First-principles data

In experiments on C24H12 (P21/c), the optical gap is 2.8 eV (film, 100 nm, electron energy-loss spectroscopy). TASK predicts that C24H12 (space group P21/c) (at 1 GPa) has a calculated bandgap energy of 2.72 eV.
In experiments on MoB (Cmcm), the band gap is 0 eV (β, metallic, no gap). HSE06 predicts that β-MoB (space group Cmcm) has a calculated bandgap energy of 0.00 eV.
PBEsol+DMFT gives ordered Nb0.75Ta0.25Mo (space group P4/mmm) a calculated bandgap energy of 0.00 eV.
HSE06 predicts that LiAuZn2Ge (space group I4mm) has a calculated bandgap energy of 0.00 eV.
PBEsol+D4 gives Zn5Be2S7 (space group R3m) (+3% biaxial strain in the (0001) plane, other dimensions held) a calculated bandgap energy of 2.42 eV.
PBEsol predicts that AlCr6P (space group Pm-3) has a calculated bandgap energy of 0.00 eV.
HSE06 gives Ti2HfB4 (space group Immm) a calculated bandgap energy of 0.00 eV.
DD-RSH-CAM gives ScTlSe2O8 (space group P-3m1) (on the lattice of ScTlS2O8) a calculated bandgap energy of 7.54 eV.
BEEF-vdW gives MgBaO2 (space group P4/nmm) a calculated bandgap energy of 2.86 eV.
PBEsol+D3(BJ) gives C8H10N2O6 (space group P1) (at 1.5 GPa) a calculated bandgap energy of 2.46 eV.
M05 predicts that LiZn2ScO4 (space group Ama2) has a calculated bandgap energy of 5.40 eV.
When unstrained RuTi (B2, Pm-3m) is measured, the band gap is 0 eV (a metal, no gap). HSE06 gives B2 RuTi (space group Pm-3m) (+1.5% uniaxial strain along [111]) a calculated bandgap energy of 0.00 eV.
HSE06 predicts that Si3C4 (space group C2/m) (on the lattice of Ge3C4) has a calculated bandgap energy of 1.92 eV.
TM predicts that GaLuCl6 (space group C2) (on the lattice of InGaCl6) has a calculated bandgap energy of 3.86 eV.
HSE06 predicts that InLi2Gd2 (space group P4/mbm) has a calculated bandgap energy of 0.00 eV.
TASK predicts that AlB4N5 (space group I-4) (-1.5% uniaxial strain along [001]) has a calculated bandgap energy of 5.04 eV.
HSE06 predicts that Au6PNbS8 (space group P-4m2) (on the lattice of Ag6PNbS8) has a calculated bandgap energy of 1.00 eV.
PBEsol predicts that Al6Cu2CoIr (space group P-3m1) (P-3m1 order with 0% unlike pairs) has a calculated bandgap energy of 0.00 eV.
r2SCAN gives B8AsP3Sb4 (space group C2) a calculated bandgap energy of 1.06 eV.
DD-RSH-CAM predicts that Al2Ga2NP3 (space group Cm) (-1% biaxial strain in the (100) plane) has a calculated bandgap energy of 1.07 eV.
r2SCAN50 predicts that RhAuS2 (space group P2/c) (remark: doubtful) has a calculated bandgap energy of 3.33 eV.
HSE06 predicts that Ga3Al5PAs7 (space group Pm) (+0.8% uniaxial strain along [001]) has a calculated bandgap energy of 1.92 eV.
HSE06 gives TaMg3O4 (space group Cmmm) (on the lattice of Mg3VO4) (remark: doubtful: a missing or small moment may come from starting with too little spin, or none) a calculated bandgap energy of 0.00 eV.
M08-SO predicts that β-AlCuO2 has a calculated bandgap energy of 5.55 eV.
r2SCAN gives BaSrAl4Ge4 (space group Cmmm) (remark: doubtful: it relaxed to a cell whose proportions differ from the given one's by over 8%) a calculated bandgap energy of 0.00 eV.
As measured, HfSe2 (1T octahedral layered, P-3m1) has a band gap of 1.13 eV. HSE06+D3(BJ) predicts that HfSe2 (space group Pnma) has a calculated bandgap energy of 0.45 eV.
As measured, unstrained Al (Fm-3m) has a band gap of 0 eV (a metal, no gap). HSE12s gives hcp Al (space group P63/mmc) (+1.6% uniaxial strain along [0001], other dimensions held) a calculated bandgap energy of 0.00 eV.
HSE06+D3 predicts that C8H4As2 (space group P21/c) has a calculated bandgap energy of 1.54 eV.
HSE06 gives C15Bi2O15W3 (space group P-1) (at 1.5 GPa) a calculated bandgap energy of 2.63 eV.
Experiment gives SnSrO3 (orthorhombic, Pnma) an optical gap of 3.88 eV (powder, UV-Vis reflectance). r2SCAN0 gives tetragonal SnSrO3 a calculated bandgap energy of 4.75 eV.
N12-SX gives Mg2Cu3SbO6 (space group R-3c) a calculated bandgap energy of 2.53 eV.
HSE06 gives Ag5MgSr (space group I-4m2) (-0.5% biaxial strain in the (001) plane) a calculated bandgap energy of 0.00 eV.